crystal  symmetry  system  theory  remark  volume [Å³ per atom]  measured
BaCd2P2  P-3m1  +1.5% biaxial strain in the (11-20) plane  PET-OMAD-S (machine-learned potential)  -  25.3  -
rutile WO2  P4_2/mnm, tetragonal  -  SCAN  -  10.9  WO2 (P21/c): volume 11.09 Å³/atom (diffraction)
trigonal YLuN2  P-3m1, trigonal  at 8 GPa  MS1  -  13.5  -
monoclinic Cu2Te  C2/m, monoclinic  -  rVV10  -  19.6  -
cubic Co2GaGe  Fm-3m, cubic  -  PBEsol  -  11.7  -
Ge3Si2C  Cm  -  GFN1-xTB (tight binding)  -  18.8  -
Cd2SnCuO4  Imm2  -  MACE-MPA-0 (machine-learned potential)  -  16.3  -
rhombohedral Nb3VCrN5  R3m, rhombohedral  -  r2SCAN  -  10.1  -
CsNa2VSe4  I-42m  -  HSE06  -  32.2  -
hexagonal CaAgAs  P-6m2, hexagonal  -  PET-OMat-S (machine-learned potential)  -  23.0  CaAgAs (P-62m): volume 21.32 Å³/atom (diffraction)
MnP-type IrSi  -  +1% biaxial strain in the (001) plane  r2SCAN  -  14.4  unstrained IrSi (Pnma): volume 13.99 Å³/atom (diffraction)
rhombohedral V2IrCo  R-3m, rhombohedral  -  PBEsol  not the ground state  12.7  -
tetragonal YGa3  I4/mmm, tetragonal  -  PBEsol  -  19.0  -
rhombohedral GeAs2Te4  R-3m, rhombohedral  -0.5% biaxial strain in the (0001) plane  rev-vdW-DF2  -  27.7  -
rhombohedral ordered Ba0.5Sr0.5Se0.5Te0.5  R3m, rhombohedral  -  PBEsol  -  35.7  -
rhombohedral ordered Hf0.75Zr0.25S2  R-3m, rhombohedral  +3.6% uniaxial strain along [1-100]  HSE06+D3  -  23.9  -
Cs2Rb2HgSb2  R-3m  -  LDA  -  46.4  -
tetragonal MgCu2F12  P-4m2, tetragonal  at 2 GPa  rev-vdW-DF2  -  12.5  -
K2CuAuBr6  I4/mmm  -  LDA  -  27.5  -
tetragonal Ti5GeSi2  I4/mcm, tetragonal  -  PBEsol  -  15.1  -
cubic Pt3Tl7  Im-3m, cubic  -  r2SCAN  -  23.9  -
monoclinic PbCd2ZnSe4  Cm, monoclinic  -  PBEsol  -  28.2  -
hexagonal Co6TiSi4  P-6m2, hexagonal  at 2 GPa  r2SCAN  -  11.3  -
RbKNaAs  P63mc  -  LC-ωPBE  -  33.4  -